DFT results

DFT-r2SCAN gives Ag₃NbO₄ (#44) (constrained to the In₃NbO₄ lattice) a calculated smallest direct gap of 0.630 eV.

As measured, MgZnO2 (alloy, P63mc) has a band gap of 4.5 eV (film). DFT-r2SCAN gives MgZnO2 (P3m1) (+4.5% uniaxial strain along [0001], other dimensions held) a calculated smallest direct gap of 2.146 eV.

Measurements on unstrained GaS (P63/mmc) find a smallest direct gap of 3.05 eV. RS-DDH gives GaS (#58) (+2% strain applied along the [100] axis) a calculated smallest direct gap of 2.962 eV.

DD-r2SCANH gives CsPdBr₃ (#12) a calculated smallest direct gap of 4.107 eV.

BLYP+U gives KZrF₅ (#71) a calculated smallest direct gap of 5.957 eV.

SCAN0 gives MgHfN₂ (#166) (under 10 GPa) a calculated smallest direct gap of 4.492 eV.

DFT-HSE06 predicts that ordered Ge₀.₁₂₅Si₀.₈₇₅ (#115) (-3% strain applied along the [001] axis) has a calculated smallest direct gap of 0.851 eV.

When In0.5Al0.5N (alloy, wurtzite, P63mc) is measured, the optical gap is 2.56 eV (film, sputtered on sapphire, degenerate n-type 10^20-10^21 cm-3, Burstein-Moss shifted). DFT (LDA) predicts that ordered In₀.₅Al₀.₅N (#31) (-1.6% strain applied along the [010] axis) has a calculated smallest direct gap of 1.281 eV.

r2SCAN+SOC predicts that CdPbSe₂ (#26) has a calculated smallest direct gap of 1.814 eV.

WC gives LiBaScAs₂ (#119) a calculated smallest direct gap of 0.881 eV.

RS-DDH gives ordered Sr₀.₂₅Ca₀.₇₅O (#221) ((001) biaxial strain, ε∥ = +3%, ε⊥ = 0) a calculated smallest direct gap of 5.935 eV.

HSE06+D3(BJ) gives Zr₃S₂Se₄ (#164) a calculated smallest direct gap of 1.362 eV.

SCAN gives NaTaN2 (I-42d) a calculated smallest direct gap of 3.199 eV.

PBE0 gives Fr₂NaScBr₂Cl₄ (#139) a calculated smallest direct gap of 5.816 eV.

Measurements on unstrained SnS2 (CdI2 type (C6), P-3m1) find a smallest direct gap of 2.88 eV (direct transition, optical absorption). HSE06+D3(BJ) gives 4H-SnS2 (P63mc) (+4.5% biaxial strain in the (0001) plane, other dimensions held) a calculated smallest direct gap of 1.981 eV.

When MgSe (zincblende, F-43m) is measured, the band gap is 4.0 eV. DD-r2SCANH gives MgSe (#136) a calculated smallest direct gap of 4.488 eV.

In experiments on SnI2 (layered 2H-PbI2 type (1T) monolayer, P-3m1), the band gap is 2.94 eV (monolayer, film, scanning tunnelling spectroscopy). optB86b-vdW gives SnI₂ (#156) (constrained to the PbI₂ lattice) a calculated smallest direct gap of 1.774 eV.

PBEsol0 predicts that CsTiO₆I (#149) (-3% (0001) biaxial strain) has a calculated smallest direct gap of 4.782 eV.

DFT-HSE06 gives CsPdO₆Br (#149) a calculated smallest direct gap of 3.179 eV.

DFT-HSE06 gives ordered Sr₂AsBr₀.₅I₀.₅ (#166) a calculated smallest direct gap of 2.221 eV.

DFT-r2SCAN predicts that La2O2Se (P-3m1) (at 0.5 GPa) has a calculated smallest direct gap of 2.930 eV.

DFT-HSE06 gives Bi₂O₂S (#164) a calculated smallest direct gap of 2.864 eV.

DFT-PBEsol predicts that Cd3Zn2Se3STe (Cm) (+2% uniaxial strain along [010]) has a calculated smallest direct gap of 0.471 eV.

DFT-HSE06 gives MgIn₂HfO₆ (#146) (-1.5% strain applied along the [11-20] axis) a calculated smallest direct gap of 4.268 eV, an energy relative to the unstrained cell of 1.758 meV/atom and a uniaxial stress, positive in tension of -3.075 GPa.